Computed values

Mn2BiAsO6 [Cmc21] | PBE+U | maximum spin magnetic moment on a single atom: 4.620 μB
Fe3Ni2 [Fmmm, #69], +1% biaxial strain in the (001) plane, other dimensions held | LDA (VWN) | density of states within about 0.2 eV of the Fermi energy: 1.137 states/eV per atom | degree of spin polarisation around EF: -9.40 % | maximum spin magnetic moment on a single atom: 2.366 μB; vs experiment: unstrained Fe0.6Ni0.4 (alloy, Fm-3m): ordered moment 2.44 μB (polycrystal, for Fe, 298 K, disordered, neutron scattering)
RhSi [P21/c, #14], -1.2% uniaxial strain along [001] | PET-OMAD-S (machine-learned potential) | strain energy: 1.146 meV per atom | tension-positive uniaxial stress: -2.378 GPa
Dy3Ni3P4 [I-43d, #220] | DFT (PBE) | a-axis length: 8.796 Å
MgZn3O4 [P3m1], -1% uniaxial strain along [0001] | PET-MAD-S 1.6 (machine-learned potential) | strain energy: 0.455 meV per atom | tension-positive uniaxial stress: -1.239 GPa
Cr2SbTe [P-6m2, #187], -2.4% biaxial strain in the (0001) plane | AM05 | V/N: 19.3 A^3/atom
AuCuSn2 [P3m1, #156], +2% uniaxial strain along [0001], other dimensions held | DFT-LDA | density of states within about 0.4 eV of the Fermi energy: 0.327 states/eV per atom | tension-positive uniaxial stress: 3.643 GPa
delta-AuSn [P63/mmc], +2% biaxial strain in the (10-10) plane | DFT (PBEsol) | density of states within about 0.2 eV of the Fermi energy: 0.327 states/eV per atom | mean magnitude of the group velocity on the Fermi surface: 11.26 10⁵ m/s | average in-plane stress (tensile positive): 1.539 GPa
ordered Ba0.25Sr0.25Ca0.5TiO3 [I4/mmm, #139], +1% biaxial strain in the (001) plane | DFT (PBE) | V/N: 12.3 A^3/atom
AlIn2O6Sc [R3, #146], +1.2% biaxial strain in the (10-10) plane | r2SCAN meta-GGA | strain energy: 2.840 meV per atom | average in-plane stress (tensile positive): 3.655 GPa
Cl4Ti [P2/c, #13] | DFT-LDA (remark: doubtful) | electron effective mass m*: 3.42 m_0
PdPtTe2 [P-3m1], at 1 GPa | DFT (PBEsol) | V/N: 21.3 A^3/atom
LaAl2Zn2 [P-3m1] | SevenNet-l3i5 (machine-learned potential) | E_f: -0.18 eV/atom
As2FeRbZr [I-4m2, #119], spins alternating (001) planes | DFT (PBEsol) | density of states within about 0.4 eV of the Fermi energy: 0.542 states/eV per atom | maximum spin magnetic moment on a single atom: 2.709 μB | total energy with respect to the ferromagnetically initialised solution: -4.30 meV per Fe atom
MoReSe4 [P-6m2] | optB88-vdW | V/N: 21.6 A^3/atom
La4MgOS6 [P63mc, #186] | r2SCAN meta-GGA | theoretical minimum direct energy gap: 3.265 eV
SnSi3 [P3m1] | DFT-LDA (remark: without LO-TO splitting) | highest phonon wavenumber at q = 0 (without LO–TO splitting): 461 cm^-1
Al3C5Zr3 [P63/mmc, #194], -4.5% biaxial strain in the (10-10) plane | r2SCAN meta-GGA | lattice parameter c: 26.38 Å | theoretical density: 5.499 g cm⁻³ | ⟨dNN⟩: 2.086 Å | smallest first-neighbour distance of aluminum: 1.907 Å | first-shell Al bond distance (max.): 2.052 Å | out-of-plane strain ε⊥ for the (10-10) orientation: 2.375 %; vs experiment: unstrained Al3C5Zr3 (P63/mmc): a = 3.347, c = 27.642 Å (powder, X-ray diffraction), density 5.02 g/cm³ (ceramic)
Mn3ZnN [Pm-3m], -2% biaxial strain in the (001) plane | DFT (PBEsol) | theoretical density: 8.074 g cm⁻³ | ⟨dNN⟩: 1.989 Å | smallest first-neighbour distance of zinc: 2.583 Å | first-shell Zn bond distance (max.): 2.623 Å | out-of-plane strain ε⊥ for the (001) orientation: 1.036 %
AlBN2 [P3m1, #156], at 8 GPa | DFT (PBEsol) | a-axis length: 2.819 Å | lattice parameter c: 4.633 Å | theoretical density: 3.426 g cm⁻³ | ⟨dNN⟩: 1.628 Å | smallest first-neighbour distance of nitrogen: 1.508 Å | first-shell N bond distance (max.): 1.872 Å
PtSSe [C2/m, #12], -1.6% biaxial strain in the (001) plane | PBE+D3(BJ) | theoretical bandgap: 0.00 eV
t-O2Zr, -1.5% uniaxial strain along [001] | PET-OMat-S (machine-learned potential) (remark: without LO-TO splitting) | highest phonon wavenumber at q = 0 (without LO–TO splitting): 632 cm^-1; vs experiment: unstrained O2Zr (tetragonal, P42/nmc): highest zone-centre phonon 648 cm⁻¹ (powder, Raman spectroscopy)
HfC [R3m], -2.4% biaxial strain in the (11-20) plane | DFT (PBEsol) | theoretical minimum direct energy gap: 0.474 eV
Au2Hg2O5 [P-3m1, #164] | DFT-LDA | density of states within about 0.2 eV of the Fermi energy: 0.438 states/eV per atom